Simulation summary

r2SCAN+rVV10 run on NiAgCu2 in P21/m, (010) surface, 4.0 Å film (remark: doubtful: it includes the strain energy of another functional's geometry) finished: surface energy = 1.85 J/m2
AM05 run on wurtzite magnesium telluride, neutral Li interstitial (Li(i)), supercell size: 36 atoms (remark: doubtful: the moment doesn't fit the electron count, so bands are partly filled on this k-mesh) finished: net spin moment of the cell = 0.689 μB, largest spin moment on one atom = 0.121 μB
PBEsol run on BiSb3Se4Te2, neutral Sb vacancy (VSb) (site 3 of 3) in a sheet, supercell size: 20 atoms (remark: doubtful) finished: work function = 5.60 eV
PBEsol run on Pt2Sn3 in P63/mmc, (0001) surface, 19.5 Å film finished: surface energy = 0.89 J/m2
BLYP run on (001)-oriented FeSi-type ZrSb surface, d_slab = 8.4 Å (remark: doubtful: it includes the strain energy of another functional's geometry) finished: surface energy = 0.56 J/m2
PET-OMat-S (machine-learned potential) run on ThFeB4 in Cmmm finished: elastic Debye temperature = 649.4 K
PBE run on SnGe5Si2 in P3m1, Ga substituting for Sn, 1 in 4 finished: density of states within about 0.4 eV of the Fermi level = 0.095 states/eV per atom
rVV10 run on rock-salt CaSe in Fm-3m, (110) surface, 12.5 Å film finished: electron affinity = 2.74 eV [measured: CaSe (Fm-3m): electron affinity = 2.32 eV (temperature dependence of conductivity and thermionic emission)]
PBE run on (010)-oriented Nb2AsP surface in #7, d_slab = 14.5 Å finished: electron affinity = 3.99 eV
PBE run on scheelite-type silver pertechnetate finished: formation energy = -1.12 eV/atom
PBE+D3(BJ) run on 2H-SnS2 in P-3m1, sheet, 2 layers finished: cleavage energy = 0.33 J/m2
PBE run on Cd2GeSiO6 in #146 (remark: doubtful) finished: hole mass (harmonic mean over directions) = 2.399 m_e